According to vdW-DF-cx, orthorhombic MoO8Ta2 (Cmmm) has a mean atomic volume of 14 Å3/atom.
According to PBE, AuCu3-type LaPd3 has a length of lattice vector a of 4.231 Å, a ρ of 10.05 g/cc and a mean nearest-neighbour distance of 2.991 Å. In the lab, it shows a = 4.234 Å (diffraction).
According to revPBE, tetragonal barium iron tantalate (P4/mmm) (remark: not the ground state) has a magnetic moment of 0.4 Bohr magnetons per atom.
At the r2SCAN level, tetragonal HfSe8TiZr2 (P-4m2) shows a harmonic average of the effective mass of holes over crystal directions of 0.272 mₑ.
According to PBE, orthorhombic PbRuS4 (Cmmm) has a D(E) averaged from about 0.4 eV below to about 0.4 eV above E_F of 0.952 states/eV per atom.
According to HSE06@PBE, rhombohedral AlGa2InO6 (R3) (uniaxial strain ∥ [0001]: -2%) has a calculated band-gap energy of 4.1 eV.
According to PET-MAD-S 1.6 (machine-learned potential), hexagonal ordered Ta0.5Nb0.5Co3 (P-6m2) ((0001) plane strained biaxially by -1.2%) has an E(ε) − E(0) of 5.177 meV atom⁻¹ and an average in-plane normal stress (+ tensile, − compressive) of -6.068 GPa.
According to MACE-MPA-0 (machine-learned potential), monoclinic Pb4SSeTe2 (C2/m) has a lowest Γ-point phonon frequency excluding acoustic modes (imaginary reported as negative) of 25.93 cm-1.